Simulation summary

Within PBE0@PBE, α-quartz-type aluminum phosphate (-1.6% biaxial strain in the (0001) plane) is found to have a calculated min. direct gap of 8.554 eV. W2SiGe (C2/m) was studied in r2SCAN meta-GGA, where its mean distance d_avg of the 12 nearest atoms from the W site equals 2.813 Å. A nanosheet of Tl₂Ga₂S₃Te was studied in DFT (PBEsol) (remark: doubtful), where its electron affinity (EA) equals 4.9 eV. Ge₂SSe₃ (#5) (+1% biaxial strain in the (100) plane) was studied in HSE06@PBE, where its calculated band gap equals 2.6 eV. Within DFT (PBE), Li₈TaO₆ (#148) (remark: doubtful) is found to have an electronic density of states near the Fermi level (within about 0.4 eV) of 0.287 states/eV per atom. Within PET-OMat-S (machine-learned potential), Co₅Zn₈ (#217) (remark: without LO-TO splitting) is found to have a highest optical phonon frequency at Γ of 252 cm⁻¹. WSeTe (#164) was studied in PBE+D3(BJ), where its formation energy equals -0.3 eV/atom. Within DFT-LDA, Cd₂Si₂As₃I₃ (#8) is found to have a formation energy of -0.2 eV/atom. Within AM05, NiCuZn₂ (#47) is found to have a shear sound speed (polycrystalline) of 2.380 km/s and a θ_D^el of 348.9 K. Within PBE+D3(BJ), AlB3N4 (Imm2) (at 1.5 GPa) (remark: doubtful) is found to have a directionally averaged hole effective mass (harmonic mean) of 1.113 m_0. Mg₂Cu₂SiGeO₈ (#44) was studied in DFT (PBEsol), where its average volume per atom equals 10 Å³/atom. CdCu₂ (#139) was studied in r2SCAN meta-GGA, where its D_calc equals 9.240 g/cm^3, its average nearest-neighbor distance equals 2.564 Å, its a-axis length equals 3.043 Å, its c lattice constant equals 9.294 Å and its mean distance d_avg of the 10 nearest atoms from the Cd site equals 2.789 Å. When CdCu2 (P63/mmc) is measured, the density is 9.01 g/cm³. Within DFT (PBE), Mo2Re2ZnAl (Cm) (+2.4% biaxial strain in the (100) plane) is found to have an average volume per atom of 15 Å³/atom. InBiGaAlSb4 (Ama2) was studied in r2SCAN meta-GGA, where its average volume per atom equals 34 Å³/atom. Within DFT (PBE), β-tin germanium (#141) is found to have a D_calc of 6.266 g/cm^3, an average nearest-neighbor distance of 2.692 Å, an a-axis length of 5.191 Å, a c lattice constant of 2.857 Å and a mean distance d_avg of the 6 nearest atoms from the Ge site of 2.747 Å. Experimentally, Ge (cubic, Fd-3m) has a density of 5.33 g/cm³ (298 K). Pb₂Si₆CGe₇ (#156) (at 1.5 GPa) was studied in DFT (PBEsol), where its average volume per atom equals 21 Å³/atom. Within GW (G0W0@PBE), MgGeN2 (P3m1) is found to have a calculated min. direct gap of 0.786 eV. Experimentally, MgGeN2 (Pna21) has a band gap of 4.28 eV (film, optical transmittance). GaAlP2 (Pmc21) (+2.4% uniaxial strain along [001]) was studied in DFT (PBE), where its electron effective mass equals 0.28 m_0. Within DFT (PBE), manganese silicon nitride (MnSiN₂) (#8) is found to have a largest atomic spin magnetic moment of 1.774 μB. Within r2SCAN+D3(BJ), β-bismuth monoiodide is found to have an a-axis length of 14.84 Å, a b of 4.374 Å, a c lattice constant of 10.62 Å, a D_calc of 6.821 g/cm^3, an average nearest-neighbor distance of 3.082 Å and a lattice angle β of the conventional cell of 108.4 deg. As measured, it has a = 14.386, b = 4.43, c = 10.493 Å (on the paper's own axes). Within DFT (PBEsol), CdZnS₂ (#160) is found to have a softest optical mode frequency at q = 0 (negative if unstable) of 35.01 cm⁻¹. Within MACE-MPA-0 (machine-learned potential), TaNbN₂ (#51) is found to have an average volume per atom of 11 Å³/atom. Within DFT (PBE), CdHgAsBr (#160) (-1.2% uniaxial strain along [0001]) is found to have a calculated band gap of 0.0 eV. Within SevenNet-l3i5 (machine-learned potential), BaSrNCl (R3m) (on the lattice of BaSrNBr) (remark: without LO-TO splitting) is found to have a highest optical phonon frequency at Γ of 321 cm⁻¹. VW₂MoSi₈ (#123) was studied in DFT-LDA, where its electronic density of states near the Fermi level (within about 0.4 eV) equals 0.224 states/eV per atom. MoFeCu₂ (#47) was studied in DFT (PBEsol), where its D_calc equals 9.449 g/cm^3, its average nearest-neighbor distance equals 2.417 Å, its a-axis length equals 2.506 Å, its b equals 3.996 Å, its c lattice constant equals 4.894 Å and its mean distance d_avg of the 12 nearest atoms from the Cu site equals 2.597 Å. Ti₂PtPdSi₂ (#31) (+1.2% uniaxial strain along [001]) was studied in r2SCAN meta-GGA, where its strain energy per atom equals 1.740 meV per atom and its uniaxial normal stress (compression negative) equals 3.215 GPa. Within DFT (PBE), 3R-LaCuO₂ is found to have a calculated band gap of 2.5 eV. Within r2SCAN meta-GGA, delafossite CuGaO2 (R-3m) is found to have a shear modulus (VRH average) of 66.58 GPa, a VRH Young's modulus of 177.2 GPa, a single-crystal elastic constant C11 of 261.1 GPa, a single-crystal elastic constant C12 of 92.30 GPa and a single-crystal elastic constant C13 of 106.5 GPa. Within DFT (PBEsol), MoSi2-type FeAl2 (I4/mmm) is found to have an average volume per atom of 12 Å³/atom. RbScPBr (#160) was studied in MACE-MPA-0 (machine-learned potential), where its single-crystal elastic constant C44 equals 16.38 GPa, its VRH Poisson's ratio equals 0.309, its speed of sound (longitudinal, polycrystalline) equals 4.100 km/s, its shear sound speed (polycrystalline) equals 2.155 km/s and its θ_D^el equals 235.1 K. Within WC, MgAlSi (P4/nmm) is found to have a formation energy of 0.0 eV/atom.